{"formula": "hexagonal LaBr3", "sg": "P63/m", "xc": "PBEsol", "E_f [eV atom⁻¹]": -2.20, "lab value": "formation enthalpy = -907.3 kJ/mol (powder, 298.15 K, solution calorimetry in HCl)"}
{"formula": "ordered In0.4Ga0.4Al0.2P", "sg": "Cm", "xc": "r2SCAN", "remark": "doubtful: it includes the strain energy of another functional's geometry", "E_f [eV atom⁻¹]": -0.49}
{"formula": "ordered Cd0.5Zn0.5O", "sg": "Cmmm", "xc": "PBEsol", "E_f [eV atom⁻¹]": -1.20}
{"formula": "Si3C2Ge", "sg": "I-4m2", "xc": "PBE", "E_f [eV atom⁻¹]": 0.17}
{"formula": "Li2ScTa", "sg": "Pmm2", "xc": "MACE-MPA-0 (machine-learned potential)", "E_f [eV atom⁻¹]": 0.36}
{"formula": "Zr2Ni2In", "sg": "P4/mbm", "xc": "SevenNet-l3i5 (machine-learned potential)", "E_f [eV atom⁻¹]": -0.52}
{"formula": "ordered Ta0.5Nb0.5As0.25P0.75", "sg": "Pmm2", "xc": "AM05", "remark": "doubtful: it includes the strain energy of another functional's geometry", "E_f [eV atom⁻¹]": -0.96}
{"formula": "CuSnO2", "sg": "P4mm", "xc": "LDA", "remark": "doubtful: it includes the strain energy of another functional's geometry", "E_f [eV atom⁻¹]": -0.99}